r2SCAN+rVV10 predicts that CsHf3ZrN5 (R3m) has an enthalpy of formation of -1.74 eV per atom.
DFT-PBEsol predicts that GaIn3PAs3 on Ga2AsSb (ε = −1%) with anion-first stacking has an absolute value of the barrier strain of 1.69 %.
DFT-r2SCAN predicts that the (011) surface plane of P2Pt3 (Ibam) (remark: perhaps lowered by a distortion) has a specific surface energy of 1.16 J/m2.
r2SCAN+rVV10 predicts that Ca4O5Sr (I4/m) has a mass density of 3.80 g/cm^3, an energy relative to competing phases of 24 meV/atom and an atomization energy per atom of 5.71 eV per atom.
DFT-r2SCAN predicts that Fe2Ge2Zr (I4/mmm) has an enthalpy of formation of -0.35 eV per atom.
r2SCAN+rVV10 predicts that the (0001) surface plane of Cl7GeTl (P-3) has a semi-local DFT ionization potential (IP) of 8.32 eV and an electron affinity χ from a semilocal functional of 5.42 eV.
DFT-PBEsol predicts that the Al primary knock-on atom in AlAs strained by −0.3% has a defect-pair relaxation volume of -6.12 Å^3.
DFT-r2SCAN predicts that InNi4Zr (F-43m) has a largest site-resolved magnetic moment of 0.08 μB, a magnetization of 0.03 T and a magnitude of the spin polarization at the Fermi level of 19 %.
DFT-HSE06 gives Cu2O3Si (Cmc21) a computed band-gap energy of 2.97 eV.
DD-r2SCANH with spin-orbit coupling predicts that Be4N4Sr3Te (I4/mcm) has a lowest direct band-to-band transition energy minus band gap in DD-r2SCANH of 0.07 eV.
r2SCAN+rVV10 gives Tl3AsS4 (I-43m) a magnetic moment per atom of 0.00 μB/atom.
DFT-r2SCAN gives C15 TaV2 (Fd-3m) an enthalpy of formation of -0.12 eV per atom.
DFT-r2SCAN gives CoGaY2 (Fm-3m) a mass density of 5.91 g/cm^3, an atomization energy per atom of 4.36 eV per atom and a density of states at the Fermi energy of 0.41 per eV per atom.
DFT-r2SCAN predicts that Mg2IrH7 (R-3m) has a cell volume per atom of 10.1 A^3/atom.
DFT-r2SCAN gives the (110) surface plane of Ir2NaPa (Fm-3m) a specific surface energy of 0.86 J/m2.
r2SCAN (Freysoldt) gives Se in strained Al42Ga6N48 (ε = −1%) a (+/−) CTL depth of -0.0102 eV and an optical ionisation energy of 0.857 eV.
In the lab, As2BaCd2 (P-3m1) shows a band gap of 0.73 eV (powder, photoluminescence). r2SCAN+rVV10 predicts that CaAl2Si2-type As2BaCd2 has a computed band-gap energy of 0.74 eV.
DFT-r2SCAN gives the (0001) surface of Mg2HfB4 (R-3m) an electron work function of 4.27 eV.
DFT-r2SCAN gives ilmenite MgO3Ti a high-frequency dielectric constant ε∞ (r2SCAN) of 4.38.
r2SCAN+D4 gives the (001) surface plane of CdI (C2/m) a specific surface energy of 0.20 J/m2.
r2SCAN+rVV10 gives OSeTh (P4/nmm) an enthalpy of formation of -3.27 eV per atom.
the learned potential PET-MAD, at its own relaxed structure and not DFT's predicts that NaO4SbZn (Pc) has a mean atomic volume of the MLFF-optimized structure of 13.06 A^3/atom, a MLIP formation energy (MLIP-relaxed structures) of -1.667 eV per atom and a ML-potential decomposition energy (negative if stable, all structures relaxed with the same potential) of 78 meV/atom.
r2SCAN+rVV10 gives the (100) surface plane of MgOsY2 (Fm-3m) a specific surface energy of 1.17 J/m2.
DFT-PBE predicts that Mo Σ5(310) with B and P has a grain boundary energy per unit area of -1.23 J/m2, an embrittlement energy of 0.026 eV per solute, an energy of segregation of the least tightly bound solute of -2.21 eV and a grain boundary excess volume per unit area of 0.620 Å.